Cs2Eu2PAs [P4mm] by MACE-MPA-0 (machine-learned potential) → V/N 38.5 Å^3/atom
coesite (silicon(IV) oxide) [#15], (010) in-plane biaxial strain of -1.6% by PET-MAD-S 1.6 (machine-learned potential) → V/N 11.2 Å^3/atom [observed: unstrained SiO2 (C2/c): volume 11.38 Å³/atom (diffraction)]
monoclinic ordered Cd0.2Zn0.8Se0.4Te0.6 [#12], under an applied pressure of 1.5 GPa by SevenNet-l3i5 (machine-learned potential) → V/N 23.2 Å^3/atom
cubic krypton (Kr) [#225], under an applied pressure of 2 GPa by r²SCAN+D3(BJ) → V/N 35.8 Å^3/atom
rock-salt cadmium monoxide, -3% axial strain in the [001] direction by GGA-PBEsol → V/N 12.8 Å^3/atom [observed: unstrained CdO (Fm-3m): volume 12.94 Å³/atom (diffraction)]
rhombohedral Ti4CrN5 [#166] by PET-OMat-S (machine-learned potential) → V/N 9.4 Å^3/atom
Ta2Nb5 [I4/mmm], +2% biaxial strain in the (001) plane by r2SCAN meta-GGA → V/N 18.3 Å^3/atom
Pd2AuCuSn4 [P-31m] by MACE-MPA-0 (machine-learned potential) → V/N 21.2 Å^3/atom
wolfram (W) by vdW-DF2 → V/N 17.1 Å^3/atom [observed: volume 15.85 Å³/atom (298 K, diffraction)]
orthorhombic NbNiSi3 [#65], -1.6% axial strain in the [001] direction by SevenNet-l3i5 (machine-learned potential) → V/N 14.2 Å^3/atom
trigonal Al4N2AsSb [#156], under an applied pressure of 5 GPa by PET-OMat-S (machine-learned potential) → V/N 15.3 Å^3/atom
trigonal Pd9Pb2Ge [#164] by GGA-PBEsol → V/N 15.8 Å^3/atom
Sc2Cu2Ga [P4/mbm] by GGA-PBEsol → V/N 16.5 Å^3/atom
tetragonal YRuPO [#129], (001) in-plane biaxial strain of +0.5% by SevenNet-0 (machine-learned potential) → V/N 15.8 Å^3/atom
orthorhombic In2CuTiS4 [#38] by GGA-PBEsol → V/N 22.7 Å^3/atom
monoclinic Mn3AlTe6 [#6] by GGA-PBEsol → V/N 25.7 Å^3/atom